Calculated properties

| compound | symmetry | case | theory | remark | average volume per atom [Å³ per atom] | measured |
|---|---|---|---|---|---|---|
| ordered Cd0.5Zn0.5Te | R3m | ε_biax = +2% in the (0001) plane | bond-order (force field) | - | 31.5 | - |
| AgCuAl2 | P-6m2 | ε_biax = -1% in the (0001) plane | PBEsol | - | 14.5 | - |
| Y2InGaO6 | P-6m2 | ε_biax = -0.5% in the (10-10) plane | SevenNet-0 (machine-learned potential) | - | 13.7 | - |
| Hg2ZnTe3 | Imm2 | -0.75% biaxial strain in the (010) plane | Stillinger-Weber (force field) | - | 31.6 | - |
| scandium tantalate | Cmc21 | - | SevenNet-0 (machine-learned potential) | - | 13.1 | - |
| roquesite (copper indium sulfide) | - | ε_biax = -2% in the (100) plane | PBE | - | 21.5 | unstrained CuInS2 (I-42d): volume = 21.20 Å³/atom (diffraction) |
| calcium hafnium sulfide | P3m1 | - | PBEsol | - | 21.4 | - |
| WMoSe2Te2 | P-6m2 | - | rev-vdW-DF2 | - | 22.9 | - |
| Fe5Co3Pt2 | P4/mmm | - | PBEsol | - | 12.0 | - |
| B2 TiCo | Pm-3m | - | r2SCAN | doubtful | 12.9 | - |
| Nb2GaCo3 | P63/mmc | - | PBEsol | - | 12.9 | - |
| 3R-MoSSe | - | - | GFN1-xTB (tight binding) | doubtful: it relaxed to a cell whose proportions differ from the given one's by over 8% | 18.6 | - |
| EuSr2I6 | C2/c | - | PBE+U | - | 45.7 | - |
| chalcopyrite copper aluminum disulfide | - | ε_[100] = +3%, uniaxial | MACE-MPA-0 (machine-learned potential) | - | 19.0 | unstrained CuAlS2 (I-42d): volume = 18.38 Å³/atom (diffraction) |
| In4Te3S | Cmmm | +0.8% biaxial strain in the (001) plane | PET-MAD-S 1.6 (machine-learned potential) | - | 31.9 | - |
| ordered Sn0.125Si0.875C | P3m1 | ε_[0001] = -3%, uniaxial | PBE+D3 | - | 10.8 | - |